Simulation summary

formula  symmetry  functional  result  observed
L11 silver antimony telluride  -  DFT (PBEsol)  density 7.470 g cm⁻³; average nearest-neighbor distance ⟨d_NN⟩ 2.965 Å; lattice constant a 4.279 Å; c 20.39 Å; shortest Ag–X distance (X any atom) 2.930 Å  a = 4.295, c = 21.073 Å (neutron powder diffraction); AgSbTe2 (Fm-3m): density = 7.12 g/cm³ (composition may be Ag19Sb29Te52)
LiCd2ScTe4  I-42m  DFT (PBEsol)  density 4.901 g cm⁻³; average nearest-neighbor distance ⟨d_NN⟩ 2.763 Å; lattice constant a 6.467 Å; average distance from the Sc site to its 4 nearest neighbors 2.774 Å  -